Band gap: calculated and measured

cubic BAs (F-43m)
- calculated, r2SCAN: 1.38 eV
- calculated, GW (G0W0 from HSE06): 2.09 eV
- calculated, GW (G0W0 from LDA): 1.86 eV
- lab: 1.82 eV (cubic (zinc blende), single crystal, 300 K, UV-visible absorption)
- lab: 1.8 eV (approximate value)

SrNi2As2 (I4/mmm)
- calculated, HSE12s: 0.00 eV
- calculated, HSE06: 0.00 eV
- calculated, LDA: 0.00 eV
- lab: 0 eV (a metal, no gap)

CuNbN2 (R-3m)
- calculated, r2SCAN: 0.46 eV
- calculated, HSE06: 1.16 eV
- calculated, r2SCAN+rVV10: 0.43 eV
- lab: 1.3 eV (optical gap, optical absorption onset)

monoclinic TlGaS2
- calculated, DD-RSH-CAM with spin-orbit coupling: 2.43 eV
- calculated, HSE06: 2.29 eV
- calculated, r2SCAN: 2.04 eV
- lab: 2.45 eV (direct)